{"formula": "intermetallic CeRhIn5", "sg": "#123", "xc": "AM05", "volume [Å3/atom]": 23}
{"formula": "NbFeSb", "sg": "F-43m", "measured": "a = 5.953 Å (polycrystal, X-ray diffraction)", "xc": "AM05", "a [Å]": 5.879}
{"formula": "Rh", "sg": "Fm-3m", "measured": "a = 3.797 Å (fcc, 293 K)", "xc": "vdW-DF3-opt2", "a [Å]": 3.805}
{"formula": "double perovskite lanthanum magnesium titanate", "measured": "volume 12.10 Å³/atom (diffraction)", "xc": "PBE0", "volume [Å3/atom]": 12}
{"formula": "Na7Co2O6 (sodium cobalt oxide)", "sg": "#15", "measured": "volume 14.47 Å³/atom (diffraction)", "xc": "MS2", "volume [Å3/atom]": 14}
{"formula": "zinc-blende indium(III) antimonide", "sg": "#216", "measured": "formation enthalpy -30.5 kJ/mol, or -0.158 eV/atom (298.15 K)", "xc": "DFT-PBE", "enthalpy of formation [eV/atom]": -0.1}
{"formula": "trirutile zinc tantalate", "measured": "ZnTa2O6 (Pbcn): volume 11.32 Å³/atom (diffraction)", "xc": "DFT (LDA)", "volume [Å3/atom]": 11}
{"formula": "intermetallic HoIr", "sg": "#221", "measured": "formation enthalpy -161 kJ/mol, or -0.836 eV/atom (298 K, high temperature calorimetry)", "xc": "MACE-MPA-0 (a learned potential that was trained on PBE), at its own relaxed structure and not DFT's", "enthalpy of formation [eV/atom]": -0.9}